First-principles data

barium ditelluride [I4/mcm, #140] by optB88-vdW → net spin moment 0.00 μB per atom
Ba1 Mg2 O3 [Immm, #71], sodium interstitial by the study of a defect (r2SCAN, against HSE06's band edges) → formation energy of the defect with the Fermi level at mid-gap, under growth conditions that favour it 2.46 eV, formation energy of the interstitial with the Fermi level at midgap, referenced to the pure element 2.46 eV
La3 Pd4 Si4 [Immm, #71] by r²SCAN → shear modulus μ 39 GPa, elastic modulus (E) 104 GPa
Ni5O4(AsO4)2 [C2/m], (010) surface by r²SCAN → WF 4.84 eV
Ge2 Se1 Te2 [Fdd2, #43] by r2SCAN+rVV10 → atomic volume 32.6 Å3/atom
MgCd2Te3 [Cc], neutral Te vacancy by r2SCANh → change in total supercell magnetisation on introducing a vacancy 0.00 Bohr magnetons
PbLa5Te4 [I4/m], (110) surface by r2SCAN+rVV10 → specific surface energy 0.79 J/m2
(023)-oriented Mo2 Nb3 Ti4 surface [P1̄, #2] by GGA-PBEsol → specific surface energy 2.33 J/m2
In2 S2 Se1 [I4₁md, #109] by r2SCAN+rVV10 → calculated minimum direct band gap 2.11 eV
Sr4Bi3 [I-43d], (310) surface by r²SCAN → specific surface energy 0.52 J/m2
(121)-oriented Er1 Fe1 Ir1 surface [Imma, #74] by r²SCAN → WF 3.79 eV
(0001)-oriented Co3 Ga2 La1 surface [P6/mmm, #191] by r²SCAN → specific surface energy 1.56 J/m2
Zn2Ge2AsP3 [C2] by r2SCANh → net spin moment 0.00 μB per atom
Cd1 Cs1 Lu1 Te3 [Cmcm, #63] by DD-RSH-CAM with spin-orbit coupling → calculated energy by which the lowest direct gap exceeds the band gap with the DD-RSH-CAM functional 0.10 eV
fluorite-type cobalt disilicide [Fm3̄m, #225], single germanium impurity atom by r²SCAN → dilute heat of solution of Ge 0.53 eV, enthalpy of dissolution per Ge atom at saturation 0.53 eV, Ge impurity relaxation volume Ω_rel 2.8 Å³, binding energy Eb of the Ge–vacancy pair 0.25 eV
Er4BTe3 [Cmmm] by r2SCAN+rVV10 → density 8.54 g/cm^3, formation energy with respect to competing phases 45 meV/atom, D(EF) 0.27 per eV per atom
Re3 Ti1 [P4/mmm, #123] by r²SCAN → heat of formation -0.25 eV per atom
In1 O6 Y3 [R3̄, #148], neutral indium-site vacancy by r²SCAN → change in total supercell magnetisation on introducing a vacancy 1 Bohr magnetons
CdSb-type zinc monoantimonide by r2SCAN+rVV10 → density 6.46 g/cm^3, formation energy with respect to competing phases -13 meV/atom, cohesive energy 2.29 eV per atom; vs experiment: density 6.41 g/cm³
aragonite calcium carbonate [Pnma, #62] by r2SCAN+U ΔSCF, scaled to measurement → estimated position of the lowest-energy 4f–5d absorption of trivalent cerium 3.64 eV
magnesium carbodiimide [R3̄m, #166] by r²SCAN → density 2.47 g/cm^3, cohesive energy 5.48 eV per atom
TiNiP [Pnma], interstitial H by r²SCAN → H binding energy (one added atom) -0.66 eV, volume change on inserting one H atom 1.3 Å³, change in total magnetic moment of the cell on adding one H atom 0.00 Bohr magnetons
Ga2 Mg3 Se6 [C2, #5] by G₀W₀@r2SCAN (with r2SCAN's spin-orbit coupling added) → calculated direct bandgap Eg,dir (G0W0 with SOC) 3.44 eV, calculated energy of the minimum direct gap above Eg in G₀W₀ with SO coupling 0.02 eV
La1 Sb3 Se6 [P2₁/m, #11] by QSGW with the vertex → vertex-corrected QSGW band gap 1.23 eV, lowest direct QP bandgap (QSGW incl. vertex correction) 1.33 eV
yttrium vanadate [I4₁/amd, #141] by a search for surface states (r2SCAN) → calculated energy depth to which empty surface states extend into the bandgap 0.00 eV, calculated energy by which filled surface states extend into the bandgap 0.36 eV, calculated combined extension of occupied and unoccupied surface states into the gap 0.36 eV
(010)-oriented In2 Li2 S6 Si1 surface [Cc, #9] by HSE06, as a correction to r2SCAN+rVV10 → IP (HSE06) 7.35 eV, electron affinity χ calculated with HSE06 4.11 eV
(100)-oriented antiperovskite Ti₃TlC surface by the study of adsorption in HSE06 (starting from r2SCAN's structures) → ΔE_H* (HSE06) -0.984 eV
Gd7 In1 Nb8 O32 [C2, #5] by HSE → calculated Eg 4.90 eV
cyclooctasulfur monoxide [Pca2₁, #29] by r2SCAN+rVV10 → atomic volume 23.2 Å3/atom; vs experiment: volume 23.66 Å³/atom (diffraction)
F7 Y1 Zr1 [P2₁, #4] by r²SCAN → density 3.73 g/cm^3, formation energy with respect to competing phases 19 meV/atom, cohesive energy 6.00 eV per atom
zirconium orthogermanate [I4₁/a, #88] by derived from HSE06, and from the study of self-trapping (r2SCAN, with the carrier's self-interaction removed), with any spin-orbit correction → calculated bandgap with any SOC correction, minus the depth of the electron polaron level 4.23 eV
orthorhombic Gd₂TiO₅ by HSE → calculated minimum direct band gap 5.25 eV